formula & symmetry & system & experiment & theory & remark & result \\
\hline
HfZr$_{2}$N$_{3}$ (hafnium zirconium nitride) & P$\bar{3}$m1, No. 164 & O substitutional on N (site 4 of 4), 1 in 18 & - & DFT-r2SCAN & doubtful: it includes the strain energy of another functional's geometry & ΔE$_{sub}$ -1.9 eV \\
Ge2BiSbTe5 & Cm & - & - & DFT-r2SCAN & doubtful: it includes the strain energy of another functional's geometry & ΔE$_{f}$ -0.1 eV atom⁻¹ \\
ordered PtTe$_{1.25}$S$_{0.75}$ & - & ultrathin sheet & - & HSE06@PBE & - & calculated energy band gap 1.0 eV \\
ω-Zr & P6/mmm & (0001) surface, 5.2 Å film & Zr (P63/mmc): work function 4.05 eV (photoelectric measurement) & DFT-PBEsol & - & work function φ 3.8 eV \\
beta-indium monoselenide & - & ultrathin sheet, 2 layers & InSe (P63/mmc): band gap 1.34 eV (as the energy of the lowest free exciton, at 17 K, by optical absorption, on a single crystal) & DFT (LDA) & - & calculated minimum direct energy gap 1.022 eV \\
ordered InGa$_{0.5}$Al$_{0.5}$O$_{3}$ & R3, No. 146 & neutral Li in an interstitial position, 40-atom cell & - & DFT-PBE & - & largest displacement magnitude among host-lattice atoms 0.354 Å \\
ZnIn$_{6}$GeN$_{8}$ & P3m1, No. 156 & neutral missing N atom (site 2 of 4), 32-atom cell, from the pure elements & - & PW91 & doubtful: it includes the strain energy of another functional's geometry & formation enthalpy 2.0 eV \\
tantalum monoboride & - & (001) slab, about 8 Å thick, with Nb for the outermost Ta & - & RPBE & doubtful & average DOS within approximately ±0.2 eV of the Fermi level 0.273 states/eV per atom \\
NbWMo & Fmm2 & (010) surface, 6.8 Å film & - & DFT-r2SCAN & - & work function φ 4.7 eV \\
magnesium metagermanate & C2/m, No. 12 & - & MgGeO3 (ilmenite, R-3): bulk modulus 187 GPa & DFT-PBEsol & - & bulk modulus B 128 GPa \\
ordered PbZr$_{0.5}$Hf$_{0.5}$O$_{3}$ & R3m, No. 160 & - & - & DFT-PBE & - & ΔE$_{f}$ -2.5 eV atom⁻¹ \\
arsenic triselenide & - & ultrathin sheet & - & DFT (LDA) & - & ionization potential (IP) 5.3 eV \\
ordered In$_{0.5}$AlGa$_{0.5}$Se$_{3}$ & Cm, No. 8 & ultrathin sheet, 1 layer & - & PBE+D3(BJ) & doubtful & electron affinity 5.3 eV \\
Pb3SSeTe & P3m1 & (11-20) surface, 4.4 Å film & - & DFT-r2SCAN & - & calculated energy band gap 1.8 eV \\
ordered Zr$_{0.5}$Ti$_{0.5}$Ta$_{6}$ & R$\bar{3}$, No. 148 & - & - & EAM (force field) & - & average volume per atom 18 Å³/atom \\
Hf$_{2}$VCN$_{2}$ & Imm2, No. 44 & (010) face, 4.4 Å film & - & r2SCAN+rVV10 & not the ground state; doubtful: it includes the strain energy of another functional's geometry & surface energy 1.9 J/m2 \\
Mg$_{6}$SeS$_{2}$Te$_{3}$ & P$\bar{6}$2m, No. 189 & - & - & DFT (LDA) & - & average volume per atom 22 Å³/atom \\
GaAlO$_{3}$ (gallium aluminum oxide) & R3c, No. 161 & (11$\bar{2}$0) face, 7.3 Å film & GaAlO3 (alloy, R-3c): band gap 6.45 eV (film, XPS energy-loss onset) & HSE06@PBE & - & calculated minimum direct energy gap 3.961 eV \\
magnesium orthotellurate & R$\bar{3}$, No. 148 & - & - & DFT-PBEsol & - & average volume per atom 11 Å³/atom \\
nickel oxide & R$\bar{3}$m, No. 166 & - & ordered moment 2 μB (rhombohedral, for Ni, neutron diffraction) & DFT-PBEsol & - & maximum atom-resolved spin moment 1.261 μ_B \\
dhcp cobalt & - & - & Co (phase not stated): ordered moment 1.71 μB (for Co, net of 3d and 4s parts, neutron diffraction) & RPBE & - & average DOS within approximately ±0.2 eV of the Fermi level 0.890 states/eV per atom; mean magnitude of the group velocity on the Fermi surface 3.265 10⁵ m/s; degree of spin polarisation around E$_{F}$ -65.78 %; maximum atom-resolved spin moment 1.737 μ_B \\
Ca3MgF8 & Pm-3m & - & - & AM05 & - & average volume per atom 13 Å³/atom \\
manganese selenite & Pnma, No. 62 & (100) face, 6.0 Å film & - & DFT-PBEsol & not the ground state & maximum atom-resolved spin moment 3.936 μ_B \\
chalcopyrite BeSnAs$_{2}$ & - & Al substitutional on Sn, 1 in 8 & - & DFT-PBEsol & - & ΔE$_{sub}$ -0.2 eV \\
ScAuGe (scandium gold germanide) & P6$_{3}$mc, No. 186 & (11$\bar{2}$0) face, 4.4 Å film & - & DFT-PBEsol & doubtful: it includes the strain energy of another functional's geometry & surface energy 1.4 J/m2 \\
W$_{2}$MoSi$_{6}$ (tungsten molybdenum silicide) & Fmmm, No. 69 & (001) face, 20.4 Å film & - & DFT-PBEsol & - & work function φ 4.4 eV \\
AgAl4 & P-6m2 & Si substituting for Al (site 3 of 5), 1 in 32 & - & DFT-PBEsol & - & ΔE$_{sub}$ 0.3 eV \\
stishovite (silica) & - & neutral interstitial O, 24-atom cell, Si-rich & - & MS2 & doubtful: it includes the strain energy of another functional's geometry & formation enthalpy 9.0 eV \\
hexagonal-diamond germanium & P6$_{3}$/mmc, No. 194 & - & Ge (Fd-3m): volume 22.64 Å³/atom (298 K, diffraction) & DFT-PBEsol & - & average volume per atom 23 Å³/atom \\
Ni3Fe & - & (111) film, about 8 Å thick & - & DFT-PBE & - & work function φ 5.0 eV \\
MoSSe & R3m, No. 160 & P substitutional on S, under -3% of biaxial strain in the (0001) plane (on the ordered crystal's own axes), 1 in 12 & - & PBE+D3(BJ) & - & a 3.120 Å; length of lattice vector c 18.36 Å; average nearest-neighbor distance at the 3-coordinate dopant site 2.401 Å; lattice volume change on a per-atom basis -1.973 % \\
intermetallic Ga$_{2}$Cu & Fm$\bar{3}$m, No. 225 & - & - & DFT-PBEsol & - & a 5.762 Å; density ρ 7.046 g/cm3; average nearest-neighbour interatomic distance 2.495 Å; separation of the closest pair of atoms 2.495 Å \\